Computed values

rhombohedral SnZnO3 [R3m]
functional: hybrid DFT (HSE06)
calculated band gap: 1.2 eV
experiment: SnZnO3 (R-3): optical gap = 3.7 eV (at an unstated temperature, by optical absorption)

ScNbO4 [P-4m2]
functional: DFT (PBEsol)
calculated band gap: 1.8 eV
experiment: ScNbO4 (monoclinic wolframite-type, P2/c): band gap = 4.8 eV (powder, UV-vis diffuse reflectance)

Zn2SnO4 [I-42d]
functional: HSE06@PBE
calculated band gap: 2.6 eV

tetragonal ordered Ge0.5Si2.5N4 [I-4]
functional: vdW-DF-C09
calculated band gap: 3.5 eV

tetragonal ordered Zr0.25Ti0.75N [I4/mmm]
functional: DFT (PBE)
calculated band gap: 0.0 eV

orthorhombic SiO2 [Ima2]
functional: HSE06@PBE
calculated band gap: 7.4 eV
experiment: SiO2 (hexagonal, P3121): band gap = 8.9 eV (direct)

Sc3Al2N5 [R-3m], -4.5% biaxial strain in the (0001) plane
functional: AM05
remark: doubtful: the gap is so narrow that the bands may be crossed or inverted
calculated band gap: 0.1 eV

monoclinic NiPtSi2 [Pm]
functional: DFT (PBE)
calculated band gap: 0.0 eV

trigonal ordered In0.25Ga0.75Se [P3m1], +2.4% uniaxial strain along [11-20], other dimensions held
functional: HSE06+D3(BJ)
calculated band gap: 1.1 eV

cubic AlCsO2 [Fd-3m]
functional: DFT (LDA)
calculated band gap: 4.3 eV

hexagonal CuLu3S3Te2 [P-62m]
functional: DFT (PBEsol)
calculated band gap: 1.4 eV

orthorhombic ordered Sn0.5Si0.5O2 [Cmmm], +2.4% biaxial strain in the (001) plane
functional: r2SCAN+D3(BJ)
calculated band gap: 2.7 eV

anatase-type SnO2 [I41/amd], on the lattice of ZrO2
functional: PBE0
calculated band gap: 3.9 eV
experiment: unstrained SnO2 (rutile, P42/mnm): band gap = 3.8 eV (powder, UV-vis-NIR diffuse reflectance)

quartz-type GaPO4, +4.5% shear strain between [1-100] and [0001]
functional: r2SCANh
remark: doubtful: the step to a band edge, which was taken from another method's bands, may not hold here
calculated band gap: 6.0 eV
experiment: unstrained GaPO4 (P3121): band gap = 7.1 eV

rhombohedral ScSbSeTe2 [R3m], -2% biaxial strain in the (0001) plane
functional: PBE+D3(BJ)
calculated band gap: 0.0 eV

YSc3Al3N7 [R3m], +1.2% biaxial strain in the (0001) plane
functional: vdW-DF-cx
calculated band gap: 0.2 eV

orthorhombic ordered In0.75Al0.25P0.5As0.5 [Pmm2]
functional: GW (G0W0@PBE)
calculated band gap: 1.1 eV

hexagonal ordered In0.5Ga0.5S [P-6m2]
functional: HSE06@PBE
calculated band gap: 1.8 eV

tetragonal AlKTe2 [I4/mcm], +1% biaxial strain in the (001) plane
functional: BLYP+D3
calculated band gap: 1.7 eV

B2 YIn, on the lattice of MgY
functional: DFT (PBEsol)
calculated band gap: 0.0 eV

hexagonal ordered Ti0.5Zr0.5N [P-6m2], +3% biaxial strain in the (10-10) plane, other dimensions held
functional: DFT (LDA)
calculated band gap: 0.0 eV

monoclinic ordered GaP0.8As0.2 [Cm]
functional: DFT (r2SCAN)
calculated band gap: 1.8 eV
experiment: GaP0.8As0.2 (alloy, F-43m): band gap = 2.2 eV (300 K)

cubic BaTiO3 [Pm-3m]
functional: hybrid DFT (HSE06)
calculated band gap: 3.2 eV
experiment: band gap = 3.41 eV (thermal gap from high-temperature equilibrium conductivity (above 600 C), conductivity minimum vs PO2)

zinc-blende AlP [F-43m]
functional: rSCAN
calculated band gap: 1.9 eV
experiment: band gap = 2.45 eV (300 K)